TaNbP₂ in P3m1, #156
functional: vdW-DF-C09
volume: 18.9 Å³/atom

Cs₂BiPb₃ in R3̄m, #166
functional: revPBE
volume: 42.2 Å³/atom

tetragonal rutile SnO₂, -2% biaxial strain in the (110) plane
functional: DFT-LDA
lowest optical phonon at the zone centre (negative if imaginary): 19.46 cm⁻¹

Sc2GeSiO7 in Cm, +1.5% biaxial strain in the (001) plane
functional: DFT (PBEsol)
energy relative to the unstrained cell: 2.887 meV/atom
mean in-plane stress, positive in tension: 2.801 GPa

Bi2Te2S, sheet
functional: GLLB-SC
calculated smallest direct gap: 2.251 eV

TaMoRhCo in Pmmm, #47, at 7.5 GPa
functional: DFT (PBE)
density of states within about 0.2 eV of the Fermi level: 0.858 states/eV per atom
mean Fermi velocity: 4.845 10⁵ m/s

Na2ZnSe2 in Ibam
functional: DFT (PBEsol)
mean electron effective mass: 0.18 m_e

chalcopyrite CuGaSe₂
functional: DFT (PBE)
lattice constant a: 5.672 Å
lattice constant c: 11.26 Å
density: 5.339 g/cm³
mean distance to the nearest neighbour: 2.440 Å
shortest distance from Ga to its first shell of neighbours: 2.471 Å
longest distance from Ga to its first shell of neighbours: 2.471 Å
experimental value: a = 5.614 Å, density = 5.56 g/cm³ (chalcopyrite)

Li₇ZrO₆ in R3, #146
functional: DFT (PBEsol)
formation energy: -2.13 eV/atom

In2PO5 in P-1, -0.5% biaxial strain in the (001) plane
functional: DFT (PBEsol)
remark: doubtful
hole mass (harmonic mean over directions): 2.198 m_e

YGaAlN3 in Cm, -1.5% uniaxial strain along [100]
functional: DFT (PBE)
lowest optical phonon at the zone centre (negative if imaginary): 132.8 cm⁻¹
mean electronic relative permittivity: 5.844
long-wavelength refractive index (mean over directions): 2.417

Mg2Cd4ZnSe7 in R3m, +3% uniaxial strain along [0001]
functional: DFT (PBEsol)
mean transverse strain: -0.892 %

FeCr₂S₄ in Fd3̄m, #227
functional: SevenNet-0 (machine-learned potential)
volume: 16.9 Å³/atom
experimental value: volume = 17.85 Å³/atom (diffraction)

SrAgSF in P4/nmm, #129, -2.4% uniaxial strain along [001]
functional: HSE06@PBE
calculated smallest direct gap: 2.401 eV

CoNiSe₂ in P3̄m1, #164, +2% biaxial strain in the (0001) plane
functional: DFT (r2SCAN)
calculated band gap: 0.00 eV

Ta₂O₅ in Cmmm, #65, +2% biaxial strain in the (100) plane, other dimensions held
functional: DFT (PBEsol)
remark: without LO-TO splitting
highest zone-center phonon frequency: 798 cm-1

SrAs₂O₆ in P3̄1m, #162
functional: DFT (PBEsol)
bulk modulus: 120 GPa

CaCu5-type LaCu₅
functional: DFT (r2SCAN)
density of states at the Fermi level: 0.645 states/eV per atom

EuCo₂Al₉ in P6/mmm, #191, +3% uniaxial strain along [1-100]
functional: DFT (PBE)
lattice constant a: 8.038 Å
lattice constant c: 3.855 Å
density: 4.025 g/cm³
mean distance to the nearest neighbour: 2.518 Å
shortest distance from Eu to its first shell of neighbours: 3.478 Å
longest distance from Eu to its first shell of neighbours: 4.019 Å
experimental value: unstrained EuCo2Al9 (P6/mmm): a = 7.865, c = 3.898 Å (293 K, diffraction)

MoSTe in R3m
functional: vdW-DF-cx
lowest optical phonon at the zone centre (negative if imaginary): 161.5 cm⁻¹

PbSrTi₂O₆ in Amm2, #38
functional: DFT (PBEsol)
remark: doubtful
mean electron effective mass: 0.99 m_e

Cd₅MgS₅Se in P31m, #157
functional: DFT (PBEsol)
hole mass (harmonic mean over directions): 0.382 m_e
shear modulus (Hill average): 16.82 GPa
Young's modulus (Hill average): 46.05 GPa
elastic constant C11: 82.16 GPa
elastic constant C12: 49.79 GPa

Ni₃HgC in Pm3̄m, #221
functional: DFT (PBE)
volume: 11.7 Å³/atom

Rb₅Cl₃Br₂ in Immm, #71, +1% biaxial strain in the (001) plane
functional: optB88-vdW
mean electron effective mass: 0.39 m_e

MgZn₃Se₄ in P3m1, #156, +4.5% biaxial strain in the (0001) plane, other dimensions held
functional: PBEsol+D3(BJ)
energy relative to the unstrained cell: 38.46 meV/atom
mean in-plane stress, positive in tension: 5.382 GPa

Zn3Sb2 in Pn-3m
functional: DFT (PBEsol)
remark: doubtful
density of states within about 0.2 eV of the Fermi level: 0.283 states/eV per atom

BN, sheet
functional: DFT (PBE)
remark: without LO-TO splitting
highest zone-center phonon frequency: 1341 cm-1

zinc-blende GaBi, -0.8% uniaxial strain along [001]
functional: DFT (PBEsol)
volume: 31.7 Å³/atom

Tl-2201 (Tl₂Ba₂CuO₆) in I4/mmm, #139, +2.25% biaxial strain in the (100) plane
functional: DFT-LDA
net magnetic moment: 0.00 μB/atom

Fe4Pd2AlBi in R3m
functional: DFT (PBE)
net magnetic moment: 1.30 μB/atom

Fe₉NiPtPd in Pm, #6
functional: DFT (PBEsol)
density: 9.941 g/cm³
mean distance to the nearest neighbour: 2.460 Å
lattice constant a: 5.023 Å
lattice constant b: 3.893 Å
lattice constant c: 7.438 Å
β of the conventional cell: 97.64 °

alpha-BiFeO₃, at 4 GPa
functional: SCAN
calculated band gap: 1.74 eV